{"compound": "ScNaF₄", "space_group": "P4/mmm, #123", "method": "PBEsol", "remark": "without LO-TO splitting", "highest zone-center phonon [cm-1]": 454}
{"compound": "BeMg₄SSe₄", "space_group": "R3m, #160", "method": "PBEsol", "remark": "without LO-TO splitting", "highest zone-center phonon [cm-1]": 523}
{"compound": "TiPdGe", "space_group": "F4̄3m, #216", "system": "+1.5% biaxial strain in (110), no Poisson relaxation", "method": "r²SCAN", "remark": "without LO-TO splitting", "highest zone-center phonon [cm-1]": 236}
{"compound": "copper thiogallate", "space_group": "P6₃/mmc, #194", "experiment": "CuGaS2 (chalcopyrite, I-42d): highest zone-centre phonon 372 cm⁻¹ (Raman spectroscopy)", "method": "SevenNet-l3i5 (machine-learned potential)", "remark": "without LO-TO splitting", "highest zone-center phonon [cm-1]": 431}
{"compound": "MgLaAl₂", "space_group": "P4/mmm, #123", "method": "r²SCAN", "remark": "without LO-TO splitting", "highest zone-center phonon [cm-1]": 232}
{"compound": "Pd₂Cu₂InSn", "space_group": "I4mm, #107", "system": "+1.6% biaxial strain in (110), no Poisson relaxation", "method": "PBEsol", "remark": "without LO-TO splitting", "highest zone-center phonon [cm-1]": 199}
{"compound": "W₂Ga", "space_group": "I4/mcm, #140", "method": "HSE12s", "remark": "without LO-TO splitting", "highest zone-center phonon [cm-1]": 348}
{"compound": "Hg₄STe₃", "space_group": "Cm, #8", "system": "lattice parameters set to Cd₄STe₃ values", "method": "r²SCAN", "remark": "without LO-TO splitting", "highest zone-center phonon [cm-1]": 245}